Computed values

Calculations on Mg3Hf2TiIr3Al3 [Imm2, #44] (+0.75% (001) biaxial strain) with DD-PBE0 yield a calculated direct gap Eg,dir of 1.531 eV.
In experiments on Be3N2 (Ia-3), the band gap is 3.8 eV (film, ellipsometry). With DD-RSH-CAM, we obtain for Be3N2 [P6_3/mmc, #194] a calculated direct gap Eg,dir of 7.182 eV.